PET-OMAD-S (machine-learned potential) gives cubic Ir1 Li2 Zn1 in F-43m (remark: without LO-TO splitting) a highest zone-center phonon of 425 cm-1.
rev-vdW-DF2 predicts that hexagonal Nb1 Se1 Te1 in P-6m2 (+1.5% shear strain between [11-20] and [0001]) has a density of states within about 0.2 eV of the Fermi level of 1.096 states/eV per atom, an energy relative to the unstrained cell of 0.128 meV/atom and a shear stress of 0.119 GPa.
r2SCAN predicts that a two-dimensional structure of O1 S2 Sb2 (+2.4% uniaxial strain in its plane, at right angles to a shortest lattice vector) has a lattice constant a of 4.046 Å, a lattice constant b of 10.47 Å, a mean distance to the nearest neighbour of 2.275 Å, a height between the outermost atoms of 3.025 Å, a shortest distance from S to its first shell of neighbours of 2.415 Å and a longest distance from S to its first shell of neighbours of 2.730 Å.
PBE gives TaCd3 in Pm-3m (+1% biaxial strain in the (001) plane) a density of states within about 0.2 eV of the Fermi level of 0.395 states/eV per atom, a mean Fermi velocity of 5.011 10⁵ m/s, an energy relative to the unstrained cell of 1.185 meV/atom and a mean in-plane stress, positive in tension of 1.168 GPa.
MACE-MPA-0+D3(BJ) (machine-learned potential) gives orthorhombic La3 O8 Re1 in Cmcm (+1% uniaxial strain along [100]) an energy relative to the unstrained cell of 0.416 meV/atom and a uniaxial stress, positive in tension of 0.931 GPa.
PET-OMat-S (machine-learned potential) predicts that HfMn3Fe3Ge6 in P2 (+1% uniaxial strain along [100]) has an energy relative to the unstrained cell of 0.921 meV/atom and a uniaxial stress, positive in tension of 2.158 GPa.
SevenNet-0 (machine-learned potential) predicts that tetragonal Al2 Co1 Ni1 in P4/mmm (on the lattice of RuCoAl2) (remark: without LO-TO splitting) has a highest zone-center phonon of 276 cm-1.
r2SCAN predicts that orthorhombic Ga3 N5 Y2 in Immm has a volume of 12 Å³/atom.
LDA gives rhombohedral Al2 Ga1 In1 O6 in R3 a volume of 9 Å³/atom.
PBEsol gives beta-Si3N4 (at 5 GPa) a lowest optical phonon at the zone centre (negative if imaginary) of 169.9 cm⁻¹ and a mean electronic relative permittivity of 4.285. Measurements on Si3N4 (P63/m) at ambient pressure find an electronic permittivity of 4.
r2SCAN0 predicts that HfTiO4 in Pc has a calculated smallest direct gap of 5.590 eV.
r2SCANh gives tetragonal O3 Sn1 Zr1 in P4mm a calculated band gap of 2.2 eV.